We ran r2SCAN+D3(BJ) on a (100)-oriented surface of orthorhombic N4TiW3 (Imm2) (film thickness 7.1 Å) and found that its work function is 4.61 eV.
When Nb substituting for Al (site 2 of 3) in MoAl5 (P6322) (1 in 40) is calculated with SevenNet-0 (machine-learned potential), the substitution energy is -0.78 eV.
We ran PBEsol+DMFT on Ba3FeNb2O9 (P-3m1) and found that its largest lasting moment of a d shell in the paramagnet is 3.813 μB and its largest instantaneous moment of a d shell is 3.847 μB.
We ran PET-OMat-S (machine-learned potential) on cubic Cu4MnZr (F-43m) and found that its energy of formation is -0.04 eV/atom.
When a B dopant on a C site in trigonal CMoNTa (P-3m1) (1/8 substitution) is calculated with MACE-MPA-0 (machine-learned potential), the substitution energy is 0.08 eV.
We ran EAM (force field) on Fe6Co2Pt (Immm) and found that its elastic Debye temperature is 411.9 K.
We ran PET-OMAD-S (machine-learned potential) on Mo substituting for Ru in SrRuIrSi2 (I-4m2) (1 in 5) and found that its substitution energy is 1.50 eV.
When a (111)-oriented surface of cubic ordered W0.5Mo0.5 (Fd-3m) (film thickness 7.3 Å) is calculated with DFT-r2SCAN, the density of states within about 0.2 eV of the Fermi level is 0.759 states/eV per atom.
When tetragonal CCaNNi (P4/nmm) is calculated with MACE-MPA-0 (machine-learned potential), the energy of formation is -0.56 eV/atom.
When Ca4GeTeSe4 (I4/m) is calculated with DFT-r2SCAN, the hole mass (harmonic mean over directions) is 0.167 m_e and the energy of mixing from Ca4GeSe5 and Ca4GeTe5 in the I4 structure is 11.86 meV/atom.
When a (010)-oriented surface of monoclinic Cu2SSe3SiZn (Cm) (film thickness 7.7 Å) is calculated with DFT (LDA), the electron affinity is 4.27 eV.
We ran rMS-RPBEl on monoclinic BiCdTl3 (P21/m) and found that its density of states within about 0.4 eV of the Fermi level is 0.431 states/eV per atom.
We ran HSE12s on a (100)-oriented surface of tetragonal CaGaPt2Si (P4/nmm) (film thickness 8.3 Å) and found that its calculated band gap is 0.00 eV.
When Mn2Fe2Co (Fmmm) is calculated with DFT-HSE06, the net moment is 2.88 μB/atom.
We ran HISS on a (110)-oriented surface of tetragonal NiZn3Zr4 (P4/mmm) (film thickness 11.5 Å) and found that its work function is 4.18 eV.
We ran DFT-r2SCAN on the (100) surface of Zr2NbSi2 (P4/mbm) (10.3 Å film) and found that its surface energy is 2.62 J/m2.
We ran HSE06+D3(BJ) on monoclinic Se2Si (P21/c) and found that its calculated widest gap near the Fermi level is 3.231 eV and its calculated gap between filled and empty levels is 3.231 eV. Experimentally, Se2Si (phase not stated) has a band gap of 2.4 eV.
When a (311)-oriented surface of fcc Pd (film thickness 10.5 Å) is calculated with HISS, the work function is 5.06 eV. As measured, Pd (Fm-3m) has a work function of 5.1 eV (approximate value, as contact metal).
We ran DFT-PBEsol on a (0001) surface slab of Sn2V (approximately 7 Å thick, with Pb on the outermost Sn sites) (remark: doubtful) and found that its density of states within about 0.2 eV of the Fermi level is 1.109 states/eV per atom and its spin polarisation near the Fermi level is 18.46 %.
When Ag5CuAu2 (Pmm2) is calculated with DFT (LDA) (remark: doubtful: it includes the strain energy of another functional's geometry), the energy of mixing from Ag5Cu3 and Ag5Au3 in the Pmm2 structure is 2.512 meV/atom.
When a neutral Cs vacancy (14-fold site) in Cs2PtP2 (Cmcm) (30-atom cell, from the pure elements) is calculated with DFT-r2SCAN, the defect formation energy is 1.63 eV.
When a (110)-oriented surface of tetragonal Ti3W2Zn (P4/mmm) (film thickness 4.5 Å) is calculated with DFT-r2SCAN, the work function is 4.51 eV.
We ran SevenNet-0 (machine-learned potential) on a Cu dopant on a Ge site in rhombohedral As2GeTe4 (R-3m) (1/4 substitution) (remark: doubtful: it includes the strain energy of another functional's geometry) and found that its substitution energy is 0.34 eV.
When In substituting for Al in Au7Al3 (P63mc) (1 in 12) is calculated with DFT-PBEsol, the substitution energy is 0.52 eV.
We ran DFT-r2SCAN on Sb substituting for Nb (site 1 of 2) in ZrNb2VN4 (Pmm2) (12.5% Sb) and found that its lattice constant a is 2.986 Å, its lattice constant b is 5.544 Å, its lattice constant c is 5.167 Å, its mean distance from the doped site to its 6 nearest neighbours is 2.426 Å and its change in volume per atom is 1.744 %.
We ran DD-RSH-CAM on tetragonal CuLaOTe (P4/nmm) and found that its calculated widest gap near the Fermi level is 2.678 eV and its calculated gap between filled and empty levels is 2.678 eV. As measured, it has a band gap of 2.31 eV (293 K, optical absorption edge).
We ran AM05 on rhombohedral LaMg9Y2 (R-3m) and found that its density of states within about 0.4 eV of the Fermi level is 0.904 states/eV per atom.
When a Ge dopant on an In site in tetragonal Bi2Cu2InO4Se2 (I4/mmm) (1/4 substitution) is calculated with HSEsol, the density of states within about 0.4 eV of the Fermi level is 0.173 states/eV per atom.
We ran r2SCAN+rVV10 on a sheet of Mo2STe3 (Pmn21) (2 layers) (remark: doubtful) and found that its electron affinity is 3.76 eV.
We ran PET-OMat-S+D3(BJ) (machine-learned potential) on Cu4CoSnSiS7 (P1) (remark: not the ground state) and found that its energy of formation is -0.45 eV/atom.
When a Bi dopant on a Sn site in a sheet of S4SnZr (1/6 substitution) is calculated with DFT-HSE06 (remark: doubtful: the cell isn't fully relaxed), the calculated widest gap near the Fermi level is 1.115 eV and the calculated gap between filled and empty levels is 0.000 eV.
We ran HISS on a 2D slab of triclinic In2S2SeSi (P-1) (thickness 1 layer) and found that its calculated band gap is 2.88 eV.